Simulation summary

Compound	Symmetry	Case	Method	Result	expt.
Y2MgGa2	P4/mbm	-	linear response in r²SCAN	λep 0.39	-
Ag2ZnSiTe4	I-42m	-	r²SCAN+rVV10	E_form -0.16 eV/atom	-
Sn2As2Te5	P-3m1	-	r²SCAN+rVV10	volume per atom 29.4 Å^3/atom	-
wurtzite-stannite Cu2CdGeS4	Pmn21	(010) surface	r²SCAN	ionisation energy 5.25 eV	-
Y4Ir7Ge6	Im-3m	-	r²SCAN	volume per atom 17.2 Å^3/atom	-
Ba2Ni5Si4	C2/m	-	isotropic Eliashberg theory in r²SCAN	isotropic Eliashberg Tc (r2SCAN) 1.2 K	-
NaCl-type NdSb	-	-	r²SCAN+rVV10	D_calc 6.84 g cm⁻³; ΔE vs. competing phases -262 meV per atom; DOS(EF) 0.11 per eV per atom	-
HfZrN	Pmn21	-	r²SCAN	color coordinate difference a* − b* 5.8	-
NaCa3RuO6(01-12) slab	R-3c	-	r²SCAN	specific surface energy 1.19 J/m^2	-
Ti2GeO6	P-31m	-	r²SCAN	K0 248 GPa	-
PbSnTe2	R-3m	-	Boltzmann equation in r²SCAN+rVV10	Wigner coherence term as a fraction of the total lattice thermal conductivity at 300 K (r2SCAN, Boltzmann transport) 21.06 %; lattice thermal conductivity anisotropy ratio κ_max/κ_min at 300 K (BTE, r2SCAN) 1.03; 300 K lattice thermal conductivity (LTC) in the lowest-κ direction from r2SCAN Boltzmann transport calculations 1.11 W m⁻¹ K⁻¹; r2SCAN BTE mode-averaged phonon linewidth normalized by frequency at 300 K 6.49 %; average lattice thermal conductivity at 300 K from the Boltzmann transport equation with r2SCAN 1.14 W m⁻¹ K⁻¹	Pb0.5Sn0.5Te (alloy, Fm-3m): thermal conductivity 0.77 W/(m K) (295 K, less the electrons' part)
CuGa2AsS2	I-4m2	-	HSE06	E_form -0.60 eV/atom	-
ScFeCo2(10-14) slab	R-3m	-	r²SCAN	specific surface energy 2.25 J/m^2	-
HgZn2Te3	Cc	temperature: 300, grain: 20	PBEsol	lattice thermal conductivity along the most conductive direction at 300 K from the Boltzmann transport equation with PBEsol 2.43 W m⁻¹ K⁻¹; κl,avg (300 K, isotopically pure, BTE, PBEsol) 2.26 W m⁻¹ K⁻¹; 4ph share of the total scattering rate of heat-carrying phonons in a PBEsol phonon BTE calculation at 300 K 23.5 %; phonon mean free path at 50% cumulative lattice thermal conductivity at 300 K (BTE, PBEsol) 151.5 nm; κL along a at 300 K (PBEsol, phonon BTE) 2.42 W m⁻¹ K⁻¹; BTE-calculated LTC parallel to the b axis at 300 K using the PBEsol functional 1.98 W m⁻¹ K⁻¹	-
CaIrB	Pnma	-	r²SCAN	transport spin polarization (negative if minority spins dominate) 0.00 %; lowest plasma frequency ωp along any direction 1.53 eV; largest principal value of the plasma frequency tensor 5.55 eV; ρλ 18.4 10⁻¹⁶ Ω m²; minimum ρλ over the transport axes 8.3 10⁻¹⁶ Ω m²; product of bulk resistivity and mean free path along the least favourable axis 96.7 10⁻¹⁶ Ω m²	-
MgMn2	P63/mmc	double counting: fixed, bands: r2scan, kelvin: 600, wavelength: 5000	r²SCAN+DMFT at 600 K with a fixed double counting	paramagnetic gap from the DMFT optics calculation 0.0 eV; reflectivity at 5000 nm (DMFT) 82 %; α(5000 nm) from DMFT 24.9 per μm; conductivity spectral weight from 0 to 0.5 eV in DMFT, normalised to its band-theory value 59 %; solar-weighted absorptance of a smooth, flat surface from dynamical mean-field theory 37.1 %; light transmittance τv (metal film, thickness 10 nm, DMFT) 23 %	-